Simulation summary

- trigonal In3 N2 P1 in P3m1: LDA N(E) within ~0.4 eV of E$_F$ 0.083 states/eV per atom
- orthorhombic ordered Rb$_{0.5}$K$_{0.5}$Au in Amm2: HSEsol calculated minimum direct energy gap 0.241 eV
- trigonal Pt$_3$NiAl$_5$ intermetallic in P3m1, (11-20) surface plane, 8.3 Å slab: PBEsol calculated energy band gap 0.00 eV
- rhombohedral thallium indium bismuth bromide Tl$_2$InBiBr$_6$ in R3, neutral O interstitial defect, 30-atom supercell: PBEsol calculated widest band gap in the vicinity of the Fermi level 1.302 eV, calculated E$_{LUMO}$ − E$_{HOMO}$ 1.302 eV
- BiB2O4F in P32, In substituting for B (next to 1 F and 3 O), 1 in 6: HSE06 substitution energy E$_{sub}$ 3.71 eV
- tetragonal YScAg$_4$ intermetallic in P4/mmm, (110) surface plane, 10.1 Å slab: HSE06 (remark: doubtful: it includes the strain energy of another functional's geometry) γ$_{surf}$ 1.06 J m-2
- Bi2S3 in R-3c: PBEsol cell volume per atom 27.2 Å3/atom [expt.: Bi2S3 (Pnma): volume 25.11 Å³/atom (diffraction)]
- orthorhombic Fe$_2$CoNi$_5$ intermetallic in Cmmm: PBEsol E$_{form}$ -0.07 eV atom⁻¹
- monoclinic lanthanum platinum silicide La$_2$PtSi$_2$(010) in C2/m, 8.6 Å slab: PBEsol calculated energy band gap 0.00 eV
- Ag7Cu3 in R-3m: r2SCAN cell length a 2.839 angstrom, cell length c 67.34 angstrom
- Nb2CoSi2 in C2/m: SG4 N(E) within ~0.2 eV of E$_F$ 0.548 states/eV per atom
- trigonal strontium zinc oxide (SrZnO$_2$) in P3$_1$21, neutral Sr vacancy, 36-atom supercell: DD-RSH-CAM calculated widest band gap in the vicinity of the Fermi level 2.844 eV, calculated E$_{LUMO}$ − E$_{HOMO}$ 1.828 eV, M$_{tot}$ per cell 2 μB, maximum local spin moment 0.713 μB [expt.: SrZnO2 (Pnma): band gap 3.95 eV (nanostructure, optical absorption edge)]
- trigonal CaAu$_2$AgZn$_2$ intermetallic in P-3m1, Hg at the Zn position, substitution level 1/12: r2SCAN+D3(BJ)-ATM N(E) within ~0.4 eV of E$_F$ 0.342 states/eV per atom
- Ba2SeTe in Pmmn, (001) surface, 9.6 Å film: HSE06 γ$_{surf}$ 0.51 J m-2
- quartz (silicon dioxide) in P3$_2$21, Sb at the Si position, Sb doping level: 16.7%: PBEsol M$_{tot}$ per cell 1 μB, maximum local spin moment 0.218 μB
- tetragonal iron rhodium selenide FeRhSe$_2$ in P-4m2, two-dimensional structure, 3 monolayers: LDA work function φ 4.28 eV
- tetragonal ScPdIn$_5$ intermetallic in P4/mmm, Zr at the Sc position, substitution level 1/4: r2SCAN cell length a 4.640 angstrom, cell length c 7.238 angstrom, average bond length at the dopant site (14 nearest neighbors) 3.243 angstrom, relative variation of the volume per atom -0.219 %
- monoclinic calcium thallium iodide CaTlI$_3$ in P2$_1$/m, two-dimensional structure, 3 monolayers: HISS+SOC VBM depth below vacuum 6.49 eV
- B3NPAs in Cm, neutral N-on-As antisite, 24-atom cell: GFN1-xTB (tight binding) N(E) within ~0.4 eV of E$_F$ 0.162 states/eV per atom
- trigonal Cl1 H2 K3 in P-3m1: vdW-DF3-opt1 cell volume per atom 24.1 Å3/atom
- trigonal Ge1 Sn1 Te3 in P-31m, neutral Sn-on-Ge antisite, 30-atom supercell: optB86b-vdW N(E) within ~0.4 eV of E$_F$ 0.357 states/eV per atom
- hexagonal YbNiAl intermetallic in P-62m: HSE06 (remark: doubtful: it includes the strain energy of another functional's geometry) E$_{form}$ -0.32 eV atom⁻¹
- rhombohedral copper gallium telluride Cu$_4$GaTe$_5$(11-20) in R3m, 8.3 Å slab: PBEsol N(E) within ~0.2 eV of E$_F$ 0.508 states/eV per atom
- Na2Te2O7 in Imma, N substituting for O (3-fold site), 1 in 28: r2SCAN+D3(BJ)-ATM M$_{tot}$ per cell 1 μB, maximum local spin moment 0.688 μB
- wurtzite indium(III) nitride in P6$_3$mc, Se at the In position, substitution level 1/24: r2SCAN+D4 substitution energy E$_{sub}$ 4.55 eV
- orthorhombic Hf$_5$Ga intermetallic in Cmmm, (010) surface plane, 13.1 Å slab: LDA (remark: doubtful: it includes the strain energy of another functional's geometry) γ$_{surf}$ 2.17 J m-2
- cubic nickel indium nitride Ni$_6$In$_2$N(111) in Fm-3m, 4.3 Å slab: r2SCAN calculated energy band gap 0.00 eV
- luzonite Cu$_3$AsS$_4$, Ge at the As position, substitution level 1/4: HSE06 N(E) within ~0.4 eV of E$_F$ 0.238 states/eV per atom
- thortveitite-type lutetium pyrosilicate: DD-RSH-CAM calculated energy band gap 8.48 eV [expt.: optical gap 7.15 eV (10 K, exciton peak in synchrotron VUV luminescence excitation)]
- monoclinic BaPtPd$_2$ intermetallic in C2/m, neutral N interstitial defect, 36-atom host supercell, chemical potentials taken from the elemental phases: r2SCAN+rVV10 (remark: doubtful: it includes the strain energy of another functional's geometry) formation enthalpy 1.10 eV
- monoclinic manganese iron boride Mn$_3$FeB$_4$ in Pc: MACE-MPA-0 (machine-learned potential) incompressibility 238 GPa
- Rh5Sn in Cmmm: HSE06 N(E) within ~0.2 eV of E$_F$ 0.752 states/eV per atom